Formula; Space group; Case; Functional; Remark; Result; expt.
zircon-type ZrSiO4; -; +1% biaxial strain in the (110) plane; PBEsol; -; atomic volume 11.0 Å^3/atom; unstrained ZrSiO4 (I41/amd): volume 10.88 Å³/atom (diffraction)
Ta3TiC2Sn2; P3m1; -; PET-OMAD-S (machine-learned potential); without LO-TO splitting; highest-frequency Γ mode without LO–TO splitting 659 cm⁻¹; -
ZrPdAg; I4mm; -; r2SCAN+SOC; -; "electronic DOS in a window of about ±0.2 eV centered on the Fermi energy 0.425 states/eV per atom; average electron speed at the Fermi level 4.891 10⁵ m/s"; -
SnSrS2; Pmc2_1, orthorhombic; -; rev-vdW-DF2; -; atomic volume 27.0 Å^3/atom; -
SnZrMoSe6; R3, rhombohedral; -; HISS+SOC; doubtful: the gap is so narrow that the bands may be crossed or inverted; calculated electronic band gap 0.09 eV; -
NiAs-type NbS; P6_3/mmc, hexagonal; started as NiAs type; PBEsol; doubtful; "ρph(300 K) in the ab plane 34.66 micro-ohm cm; ρph(300 K) along c 33.30 micro-ohm cm; λep 1.095"; -
BaSrPb4Te6; C2/m; -; HSE06; -; calculated minimum direct energy gap 1.829 eV; -
AgCu2Sr2; Immm, orthorhombic; -; PET-OMAD-S (machine-learned potential); -; "GH 22.96 GPa; Young's modulus (Voigt–Reuss–Hill average) 58.54 GPa; VRH Poisson's ratio 0.275; polycrystalline P-wave velocity 3.542 km/s; polycrystalline transverse sound velocity 1.973 km/s; Debye temperature derived from elastic moduli 229.7 K"; -
WTiN; P2/m; -; PBEsol; -; atomic volume 11.9 Å^3/atom; -
CdMg3O4; Cmmm, orthorhombic; at 10 GPa; PBEsol; -; atomic volume 9.8 Å^3/atom; -
GaZnHfMg; Pmmm, orthorhombic; +0.75% biaxial strain in the (010) plane; AM05; -; "electronic DOS in a window of about ±0.2 eV centered on the Fermi energy 0.337 states/eV per atom; average electron speed at the Fermi level 6.303 10⁵ m/s; elastic strain energy 1.035 meV per atom; mean in-plane stress σ∥ (positive = tensile) 1.330 GPa"; -
In4CN2O; I-42m, tetragonal; -; MACE-MPA-0 (machine-learned potential); -; atomic volume 16.4 Å^3/atom; -
CaAgPO4; I-4; -; vdW-DF-cx; -; mh* (harmonic average over directions) 4.243 m_e; -
TaScMg; P3m1, trigonal; -; PBEsol; -; bulk modulus K 83 GPa; -
LuYCsF7; Amm2, orthorhombic; -; PBEsol; -; "lowest optical-branch frequency at the BZ center (negative for an imaginary mode) 49.79 cm⁻¹; average high-frequency dielectric constant 2.347; direction-averaged n(0) 1.532"; -
Pd3La4O8; I4/mmm, tetragonal; +1.6% biaxial strain in the (001) plane; TM; -; electronic DOS in a window of about ±0.4 eV centered on the Fermi energy 0.157 states/eV per atom; -